1. OsSi2P4 (Cm), (001) surface: r2SCAN (remark: may be polar) surface energy σ 1.44 J/m²
2. MgMo<sub>2</sub>O<sub>6</sub> (P4<sub>2</sub>/mnm): r2SCAN+rVV10 mean atomic volume 10.8 A^3/atom
3. AcAsS (P4mm), (1 1 0) surface plane: r2SCAN surface energy σ 0.87 J/m²
4. HfAu<sub>3</sub> (Pmmn): r2SCAN calculated band gap 0.00 eV
5. CaAuSb (P6<sub>3</sub>/mmc): r2SCAN mean atomic volume 25.6 A^3/atom; vs lab value: volume = 23.85 Å³/atom (diffraction)
6. chalcopyrite ZnSnN2 (I-42d): r2SCAN optical dielectric constant calculated with r2SCAN 8.26
7. Bi<sub>2</sub>MgO<sub>6</sub> (magnesium bismuthate) (I4/m): r2SCAN mean atomic volume 15.9 A^3/atom
8. Zr<sub>2</sub>AgZn (Fm-3m): r2SCAN density ρ 7.56 g cm⁻³, energy relative to the most stable decomposition products 115 meV per atom, cohesion energy 4.04 eV atom⁻¹, DOS at the Fermi level 0.87 per eV per atom
9. Li<sub>4</sub>AgI<sub>5</sub> (I-4): r2SCAN+rVV10 net magnetic moment μ 0.00 μB per atom
10. Li3Mg2Al7Sb4Te8 (P1): HSE06 calculated E<sub>g</sub> (direct) 1.99 eV, bandgap calculated with spin–orbit coupling (SOC) 1.82 eV
11. Zn3PdO4 (P42/mmc): r2SCAN mean atomic volume 12.0 A^3/atom
12. HfV<sub>4</sub>O<sub>12</sub> (R-3): HSE06 calculated E<sub>g</sub> (direct) 3.50 eV, density ρ 3.45 g cm⁻³